Computed values

Q: What does r2SCAN give for TiCoAg [I4mm] (remark: doubtful: differences from other cells or methods may come from unequal k-meshes, smearings or other settings)?
A: The lowest optical phonon at the zone centre (negative if imaginary) is 142.3 cm⁻¹.

Q: What does r2SCAN give for CV2 [P-3m1, #164] (-1.2% axial strain in the [11-20] direction) (remark: without LO-TO splitting)?
A: The highest zone-center phonon is 699 cm-1.

Task: estimate the vdW-DF2 result for Sc2CuAl [P4/mmm].
Answer: lowest optical phonon at the zone centre (negative if imaginary) 119.6 cm⁻¹

Q: What does rVV10 give for Zr3S4Te2 [P-3m1, #164] ((0001) biaxial strain, ε∥ = +1%, ε⊥ = 0) (remark: without LO-TO splitting)?
A: The highest zone-center phonon is 296 cm-1.

Task: estimate the r2SCAN result for WTaPd4 [P4/mmm, #123].
Answer: volume 15 Å³/atom

Q: What does HSE06 give for L12 Mn3Ge [Pm-3m] (-1.2% uniaxial strain along [001]) (remark: doubtful)?
A: The energy relative to the unstrained cell is 0.559 meV/atom and the uniaxial stress, positive in tension is -0.968 GPa.

Q: What does PBEsol give for Zr2Ir3Cd2 [R-3m]?
A: The volume is 18 Å³/atom.

Task: estimate the HSE06 result for CoCu2In2 [P3m1] (remark: doubtful).
Answer: volume 17 Å³/atom

Q: What does MACE-MPA-0 (machine-learned potential) give for PdFeOTe [P4/nmm] (-1% uniaxial strain along [110])?
A: The energy relative to the unstrained cell is 1.059 meV/atom and the uniaxial stress, positive in tension is -1.947 GPa.

Task: estimate the MACE-MPA-0 (machine-learned potential) result for AgCu5 [P4/mmm, #123].
Answer: formation energy 0.1 eV/atom

Q: What does AK13 give for Al6P2As3Sb [P-4m2, #115]?
A: The mean electronic relative permittivity is 7.368 and the long-wavelength refractive index (mean over directions) is 2.714.

Q: What does r2SCAN give for MnCo4Tl2In [Pmmm, #47] (remark: doubtful)?
A: The lowest optical phonon at the zone centre (negative if imaginary) is 41.42 cm⁻¹.

Task: estimate the rVV10 result for ZnYSn2 [P4/mmm].
Answer: density of states within about 0.2 eV of the Fermi level 0.509 states/eV per atom and mean Fermi velocity 6.571 10⁵ m/s

Q: What does PBEsol give for Nb2V3Al [R-3m, #166]?
A: The density of states within about 0.2 eV of the Fermi level is 1.019 states/eV per atom, the shear modulus (Hill average) is 70.90 GPa, the Young's modulus (Hill average) is 188.3 GPa, the elastic constant C11 is 264.9 GPa, the elastic constant C12 is 167.0 GPa and the elastic constant C13 is 111.6 GPa.

Q: What does r2SCAN give for ZnAlBO4 [I-4] (+1.6% biaxial strain in the (001) plane) (remark: without LO-TO splitting)?
A: The highest zone-center phonon is 931 cm-1.

Task: estimate the SCAN+rVV10 result for Al6PAs2Sb3 [P3m1, #156] ((0001)-plane biaxial strain: +0.75%).
Answer: energy relative to the unstrained cell 1.260 meV/atom and mean in-plane stress, positive in tension 1.080 GPa

Q: What does PET-MAD-S 1.6 (machine-learned potential) give for CaZnSi2N4 [I-4, #82]?
A: The bulk modulus is 164 GPa.

Q: What does r2SCAN give for ordered Hf0.5Zr0.5GeO4 [I-4m2, #119] ((100)-plane biaxial strain: -0.8%)?
A: The lowest optical phonon at the zone centre (negative if imaginary) is 100.7 cm⁻¹, the mean lattice thermal conductivity at 300 K is 12.58 W/(m K), the lattice thermal conductivity across the c axis at 300 K is 12.03 W/(m K), the lattice thermal conductivity along the c axis at 300 K is 13.67 W/(m K) and the mean lattice thermal conductivity at 300 K with a single isotope of each element is 12.69 W/(m K).

Task: estimate the PBEsol+SOC result for Ir5Ni [P4/mmm, #123] ((110)-plane biaxial strain: +2%).
Answer: density of states within about 0.2 eV of the Fermi level 1.143 states/eV per atom

Task: estimate the PET-OMat-S (machine-learned potential) result for InAu2Bi [Pm, #6] (at 8 GPa) (remark: doubtful: it relaxed to a cell whose proportions differ from the given one's by over 8%; without LO-TO splitting).
Answer: highest zone-center phonon 140 cm-1

Task: estimate the PBEsol result for Li2BaMg2Si2 [R-3m, #166].
Answer: calculated band gap 0.0 eV

Task: estimate the HSE06 result for CsLiZrF6 [P312, #149].
Answer: elastic Debye temperature 212.9 K

Q: What does r2SCAN give for Ba2RuRhSn2 [P-4m2, #115]?
A: The formation energy is -0.5 eV/atom.

Task: estimate the PET-OMAD-S+D3(BJ) (machine-learned potential) result for Al4SeS3Cl4 [P3m1, #156].
Answer: volume 23 Å³/atom

Q: What does r2SCAN give for TiSnTe4 [P2221, #17]?
A: The formation energy is -0.4 eV/atom.

Task: estimate the HSE06 result for ordered Mg0.25Cd0.25Zn0.5Te [Amm2, #38].
Answer: calculated band gap 2.1 eV

Q: What does HSE06 give for LaNiSb [P63/mmc]?
A: The formation energy is -1.1 eV/atom.

Q: What does optPBE-vdW give for L12 Pt3Sn [Pm-3m]?
A: The formation energy is -0.3 eV/atom.
Experiment gives it a formation enthalpy of -200.8 kJ/mol (298 K, direct calorimetry).

Q: What does r²SCAN+D3(BJ) give for ZrSnS4 [P3m1, #156] (1:1 superlattice)?
A: The mean lattice thermal conductivity at 300 K is 11.07 W/(m K), the lattice thermal conductivity across the c axis at 300 K is 15.66 W/(m K), the lattice thermal conductivity along the c axis at 300 K is 1.892 W/(m K) and the mean lattice thermal conductivity at 300 K with a single isotope of each element is 11.30 W/(m K).

Task: estimate the PBEsol result for CaLaPd2Sb2 [P-3m1, #164].
Answer: bulk modulus 65 GPa

Task: estimate the r2SCAN result for ordered In0.5Al0.5As0.75Sb0.25 [Cm, #8].
Answer: lowest optical phonon at the zone centre (negative if imaginary) 46.84 cm⁻¹

Task: estimate the r²SCANh result for ordered Ge0.25Si0.75 [P-4m2, #115] (+2.4% strain along [100], no Poisson relaxation).
Answer: calculated smallest direct gap 1.052 eV